- Na2Au2PbGe (Cm), +4.5% biaxial strain in the (001) plane, other dimensions held: PBE+D3(BJ) calculated Eg 0.00 eV
- trigonal ordered Ga0.75Al0.25N (P3m1, trigonal): GW (G0W0@PBE) calculated Eg^dir 3.605 eV; vs experimental value: Ga0.75Al0.25N (alloy, P63mc): band gap 3.95 eV (film, 106 nm, 300 K, spectroscopic ellipsometry)
- trigonal ordered In0.5Al0.5N (P3m1, trigonal), biaxial ε∥ = -2%, (10-10) plane: DFT-PBEsol E(ε) − E(0) 10.51 meV/atom, half-trace of the in-plane stress tensor (compression negative) -6.436 GPa
- cubic KNaVF6 (F-43m, cubic), biaxial ε∥ = +1%, (001) plane: DFT-PBEsol cell volume per atom 15.7 Å^3/atom